SrPbZrHfO₆ (I4̄, #82) | PBE (remark: without LO-TO splitting) | highest-frequency Γ mode without LO–TO splitting 775 1/cm
LiSbO₂ (P3m1, #156) | PBE+D3(BJ) | lattice parameter a 3.833 Å | lattice parameter c 4.653 Å | mass density 4.507 g/cc | mean nearest-neighbour (NN) spacing 2.098 Å | minimum first-shell distance around Sb 1.974 Å | longest Sb bond length in the first coordination shell 1.974 Å
Na₃H₆TaO₇ (R3, #146), +2.4% biaxial strain in the (0001) plane | PBE | E_strain 2.050 meV per atom | mean in-plane normal stress in the tension-positive convention 1.500 GPa
ordered Hf₀.₇₅Zr₀.₂₅Se₂ (P4̄2m, #111) | SevenNet-0 (machine-learned potential) | cell volume per atom 24 Å³/atom
Sn₂SeCTe₅ (P3m1, #156), on the lattice of Ge2SeCTe5 | LDA | calculated band gap 0.0 eV
ZnSiN2 (P3m1), +0.8% uniaxial strain along [1-100] | PBEsol | wavenumber of the lowest-lying optical phonon at the Brillouin zone centre (negative if imaginary) 161.4 1/cm
SrBiO₂I (Cmcm, #63), -0.5% biaxial strain in the (010) plane | PBEsol | longest I bond length in the first coordination shell 4.576 Å | strain perpendicular to the (010) plane 0.535 %
NaCuO (P4/mmm) | PBE | cell volume per atom 15 Å³/atom [measured: NaCuO (I4/m): volume = 15.31 Å³/atom (diffraction)]